| Crystal | Symmetry | System | Method | Remark | Result | experimental value |
|---|---|---|---|---|---|---|
| Si3GeSn2 | P3m1 | (11-20) surface, 6.1 Å film, hydrogen-capped | r2SCAN | - | electron affinity (EA) 3.32 eV | - |
| MnCoPdNi5 | P4/mmm | - | PET-OMat-S (machine-learned potential) | - | cell volume per atom 11.8 Å^3/atom | - |
| ordered Cd0.25Hg0.25Zn0.5S | Pm | - | LDA | - | formation enthalpy -0.67 eV/atom | - |
| (010)-oriented In3PAs2 surface | Imm2 | d_slab = 19.2 Å | PBEsol | - | surface energy γ 0.56 J/m2 | - |
| ordered WSe0.25Te1.75 | P3m1 | - | HSE06@PBE | - | calculated largest Eg near the Fermi energy 0.946 eV; calculated gap between the highest occupied and lowest unoccupied levels 0.946 eV | - |
| CaCH2O3Cl | C2/m | neutral Cl vacancy, 32-atom cell, from the pure elements | PBE+D3(BJ) | doubtful: it includes the strain energy of another functional's geometry | formation enthalpy 3.97 eV | - |
| ScGa3C3 | P-6m2 | - | PBEsol | - | cell volume per atom 13.7 Å^3/atom | - |
| (100)-oriented ordered Ge0.25Si0.75 surface | C2/m | hydrogen-terminated film, 12.6 Å thick | LDA | - | IP 4.76 eV | - |
| marcasite-type ruthenium diarsenide | Pnnm | neutral arsenic-on-ruthenium antisite defect, in the ruthenium-rich limit, using a cell of 24 atoms | PBE | doubtful: it includes the strain energy of another functional's geometry | formation enthalpy 4.51 eV | - |
| MgZnHF3 | Cmcm | - | PBEsol | - | calculated band gap 4.85 eV | - |
| (010)-oriented GeSiC surface | Imm2 | d_slab = 3.4 Å | PBEsol | - | IP 3.77 eV | - |
| 3R-MoSSe | R3m | sheet, 2 layers | LDA | doubtful | IP 5.98 eV | - |
| Zr3RhCu2 | Cmmm | - | PBE | - | density of states N(E) averaged over approximately EF ± 0.2 eV 0.878 states/eV per atom | - |
| (10-10)-oriented TaMoN2 surface | P-3m1 | d_slab = 7.5 Å | PBE | doubtful: it includes the strain energy of another functional's geometry | surface energy γ 2.07 J/m2 | - |
| (11-20)-oriented Al2CS surface | R3m | d_slab = 6.9 Å | HSE06 | - | calculated band gap 1.91 eV | - |
| (100)-oriented ordered Mg0.6Zn0.4O surface | C2/m | d_slab = 13.0 Å | LDA | doubtful: it includes the strain energy of another functional's geometry | surface energy γ 3.10 J/m2 | - |
| alpha-cesium chloride | - | - | PBEsol | - | cell volume per atom 33.7 Å^3/atom | volume = 35.04 Å³/atom (diffraction) |
| TiMo3C2N2 | P-3m1 | - | r2SCAN | - | density of states N(E) averaged over approximately EF ± 0.4 eV 0.361 states/eV per atom | - |
| ordered In0.25Ga0.75As0.5Sb0.5 | R3m | - | PET-OMat-S (machine-learned potential) | - | Hill-averaged shear modulus GH 28.08 GPa; Hill Young's modulus EH 70.54 GPa; second-order elastic constant C11 89.91 GPa; second-order elastic constant C12 29.86 GPa; second-order elastic constant C13 23.91 GPa; second-order elastic constant C33 98.60 GPa | - |
| MgPb | Pmma | (001) surface, 16.0 Å film | PBE | - | E_vac − EF 3.99 eV | - |
| Au (gold) | - | slab cut parallel to the (111) plane, ~12 Å thick, outermost Au replaced by Ag | PBEsol | - | mean nearest-neighbor separation 2.872 Å; shortest interatomic distance between a substituted site and the remainder of the film 2.864 Å | - |
| Mo3WS4Se4 | - | sheet | GFN1-xTB (tight binding) | doubtful: the cell and its end members may not have kept one structure | alloy formation energy referenced to the corresponding WSSe and MoSSe sheets -2.337 meV per atom | - |
| GeSnO4 | Cmmm | (010) surface, 10.0 Å film | PBE | - | electron affinity (EA) 6.33 eV | - |
| (100)-oriented PdZnAl4 surface | I422 | d_slab = 12.4 Å | PET-OMAD-S (machine-learned potential) | - | surface energy γ 1.18 J/m2 | - |